When monoclinic NaSr2AcTe4 [P2/m, no. 10] is calculated with GGA-PBEsol, the θ_D from elastic constants is 190.3 K.

When stannite-type Cu2ZnSnS4 is calculated with PET-OMat-S (machine-learned potential), the average volume per atom is 20.3 Å³ per atom. In experiments on Cu2ZnSnS4 (I-4), the volume is 20.02 Å³/atom (293 K, diffraction).